Calculated properties

compound, space group, case, measured, theory, remark, result
tetragonal LiAgIn2Te4, I-4, -, -, PBE+D3, -, lowest optical-branch frequency at the BZ center (negative for an imaginary mode) 32.30 cm-1
trigonal Pt3TeSe5, P3m1, -, -, r2SCAN+D3(BJ), -, V/N 21.4 A^3/atom
monoclinic Zr3W3C5, Cm, -, -, r²SCAN, -, heat of formation -0.55 eV atom⁻¹
alpha-germanium(II) sulfide, -, -, volume 20.48 Å³/atom (diffraction), LDA, -, V/N 18.9 A^3/atom
hexagonal ZrSi2C3, P63mc, -, -, GLLB-SC, -, electron effective mass m* 0.61 m₀
orthorhombic NbTa3Si4, Pmmm, at 10 GPa, -, GGA-PBE, -, average DOS within approximately ±0.2 eV of the Fermi level 0.397 states/eV per atom
berlinite (AlPO4), P3121, -, "formation enthalpy -1733.4 kJ/mol (berlinite, 298.15 K)", SevenNet-l3i5 (machine-learned potential), -, heat of formation -2.66 eV atom⁻¹
BaHI, P4/nmm, +2.25% shear strain between [100] and [001], -, LDA (VWN), -, directionally averaged hole effective mass (harmonic mean) 0.651 m₀
Cu5FeSe6, P3m1, +3% biaxial strain in the (0001) plane, -, GGA-PBEsol, -, net spin moment 0.23 Bohr magnetons per atom
orthorhombic Fe2PtNi5, Pmmm, -3% biaxial strain in the (001) plane, -, EAM (force field), -, E(ε) − E(0) 11.09 meV per atom; average in-plane stress (tensile positive) -5.727 GPa
trigonal BeHgZn6S8, P3m1, -, -, LDA, doubtful: it includes the strain energy of another functional's geometry, heat of formation -0.81 eV atom⁻¹
Cu3Au-type ZrIr3, -, "+1% biaxial strain in the (001) plane, other dimensions held", -, MACE-MPA-0 (machine-learned potential), -, lowest optical-branch frequency at the BZ center (negative for an imaginary mode) 92.14 cm-1
RuCuGa4, Pmmm, "+1.5% biaxial strain in the (001) plane, other dimensions held", -, LDA, -, average DOS within approximately ±0.2 eV of the Fermi level 0.366 states/eV per atom; E(ε) − E(0) 4.967 meV per atom; average in-plane stress (tensile positive) 3.629 GPa
MgSiS3, -, atomically thin sheet, -, GGA-PBE, -, mean nearest-neighbour (NN) spacing 2.376 Å; z_max − z_min of the atomic positions 6.072 Å; lattice constant a 3.467 Å; average distance from the S site to its first coordination shell 2.530 Å
L12 HfRh3, -, at 12 GPa, -, RPBE, -, average DOS within approximately ±0.2 eV of the Fermi level 0.872 states/eV per atom; Fermi-surface average of vF 4.340 10⁵ m/s
MgCd2ZnS4, R3m, -, -, HSE, -, computed band gap 2.68 eV